Simulation summary

According to GGA-PBE, O₆SnSr₂Ti (space group No. 123) has an elastic stiffness constant C33 of 296.0 GPa and an elastic stiffness constant C44 of 91.61 GPa.
According to HSE, CeNa₂Se₄Y (space group No. 12) has a magnetic moment per atom of 0.12 Bohr magnetons per atom.
According to GGA-PBEsol, Cs2AuTiF6 (space group Fm-3m) (at 3 GPa) has a D(EF) of 0.574 states/eV per atom.
According to PET-OMAD-S (machine-learned potential), L12 Cu₃Pt has a longitudinal sound speed in the polycrystalline material of 4.509 km s⁻¹, a transverse wave speed cT in a polycrystalline solid of 2.144 km s⁻¹ and a θD from the mean sound velocity of 310.9 K.
At the SevenNet-l3i5 (machine-learned potential) level, Co₄NbTi (space group No. 216) (remark: without LO-TO splitting) shows a highest-frequency Γ mode without LO–TO splitting of 321 cm⁻¹.
According to GGA-PBEsol, Al3GaP4 (space group Cm) (+1.2% uniaxial strain along [010]) has a longest Al bond length in the first coordination shell of 2.377 Å and an average strain perpendicular to the loading direction of -0.305 %.
According to GGA-PBEsol, AlCsO₄Si (space group No. 30) has a mean atomic volume of 16.5 Å³/atom. When AlCsO4Si (Pna21) is measured, the volume is 16.22 Å³/atom (diffraction).
At the r²SCAN level, CdGeMgO₆Si (space group No. 146) (-3% equibiaxial strain in (0001)) shows a perpendicular strain ε⊥ along the (0001) normal of 2.113 %.
At the PW91 level, Ba₂CuS₃ (space group No. 174) (fixed Ba₂CuSe₃ cell) shows a magnetic moment per atom of 0.16 Bohr magnetons per atom.
According to GGA-PBE, Mg2ZrHfO6 (space group P4/mmm) (remark: doubtful) has a direction-averaged hole mass mh (harmonic mean) of 1.861 m_e.
According to PBE+D3(BJ), cubic lanthanum dihydride has a lowest optical phonon frequency at Γ (imaginary shown as negative) of 834.4 cm⁻¹.
According to GGA-PBE, Ge₂SeSn₂Te₃ (space group No. 8) has a mean atomic volume of 29.6 Å³/atom.
According to PET-OMat-S (machine-learned potential), BaCaO₆Ti₂ (space group No. 123) (-1.2% equibiaxial strain in (110)) has an energy relative to the unstrained structure of 3.945 meV per atom and a half-trace of the in-plane stress tensor (compression negative) of -4.330 GPa.
According to DFT-LDA, SbB5N6 (space group Cm) has a direction-averaged hole mass mh (harmonic mean) of 1.257 m_e.
According to WC, AgAlNiPt (space group No. 99) has a theoretical band gap of 0.00 eV.
According to PET-OMat-S (machine-learned potential), Na₆O₈PbW (space group No. 3) has a lowest optical phonon frequency at Γ (imaginary shown as negative) of 48.69 cm⁻¹.